Simulation summary

- Cd2Mn3O8 (No. 12), under biaxial strain of +3% in the (010) plane: PBEsol+U magnetic moment 0.7 μB/atom
- FeMnNi6 (No. 123): GGA-PBE magnetic moment 1.2 μB/atom
- Al2Fe3Mo3 (No. 166): GGA-PBEsol magnetic moment 0.2 μB/atom
- AlLa2O6Ru (No. 225): HSE magnetic moment 0.1 μB/atom
- I4MnPb (No. 166): HSE magnetic moment 0.8 μB/atom
- Fe3CoPd3 (Cm), on the lattice of Fe3CoNi3: DFT-LDA magnetic moment 1.2 μB/atom
- AuCrS2 (No. 160): revPBE magnetic moment 0.7 μB/atom
- spinel MgO4Ti2, under biaxial strain of +2% in the (001) plane, other dimensions fixed: r²SCAN magnetic moment 0.3 μB/atom
- FeInO3 (No. 194), under biaxial strain of -3% in the (0001) plane, other dimensions fixed: GGA-PBEsol magnetic moment 0.5 μB/atom
- CrO4Ta (No. 31): AM05 magnetic moment 0.5 μB/atom
- IrMnPb2Y2 (No. 115), in the unit cell of Y2MnCoPb2: RPBE magnetic moment 0.7 μB/atom
- Cl6MnSn (No. 146), under biaxial strain of +3% in the (0001) plane, other dimensions fixed: BLYP magnetic moment 0.6 μB/atom
- BiFe2P (No. 187), external pressure of 5 GPa: GGA-PBEsol magnetic moment 0.5 μB/atom
- CuMnPTi (No. 141): GGA-PBE magnetic moment 0.6 μB/atom
- Li3NbO8V3 (No. 12): GGA-PBEsol magnetic moment 0.1 μB/atom
- CoMn3Ni4 (No. 65), under biaxial strain of +1.6% in the (001) plane: vdW-DF magnetic moment 1.8 μB/atom
- Ti3VNi2 (Fd-3m): GGA-PBE magnetic moment 0.0 μB/atom
- As2ScV (No. 166), under biaxial strain of +1.6% in the (0001) plane: revPBE magnetic moment 0.4 μB/atom
- HoOs2Pb2 (No. 139): GGA-PBE magnetic moment 0.7 μB/atom
- BaCuEuSi3 (No. 70): PBE+U magnetic moment 0.0 μB/atom
- Co3Fe2Pt3 (No. 99), +1% strain applied along the [100] axis: RPBE magnetic moment 1.5 μB/atom
- AsClV (No. 38), under biaxial strain of -3% in the (100) plane: PBE+D3(BJ) magnetic moment 0.0 μB/atom
- hexagonal ErSi2, under biaxial strain of -3% in the (0001) plane: DFT-LDA (remark: doubtful) magnetic moment 0.8 μB/atom
- TbTe2 (No. 129), under biaxial strain of +2.25% in the (001) plane: GGA-PBEsol magnetic moment 2.0 μB/atom
- Fe2CoPt (Immm): r2SCAN+rVV10 magnetic moment 2.1 μB/atom
- CoFe3Ni3 (No. 8): GGA-PBE magnetic moment 1.6 μB/atom
- CuMnSeTe (No. 160): GGA-PBE (remark: not the ground state) magnetic moment 1.0 μB/atom
- Ca3O4V (No. 221): RPBE+U magnetic moment 0.0 μB/atom
- Fe3Ge6LuY2 (No. 65): GGA-PBE magnetic moment 0.4 μB/atom
- L10 FeNi (No. 123): GGA-PBEsol magnetic moment 1.6 μB/atom [measured: Fe0.5Ni0.5 (alloy, Fm-3m): saturation moment per atom 1.65 μB (magnetisation)]
- CuS2V (No. 164): GGA-PBE (remark: not the ground state) magnetic moment 0.5 μB/atom
- Mn4Nb5P4 (No. 87): GGA-PBE magnetic moment 0.0 μB/atom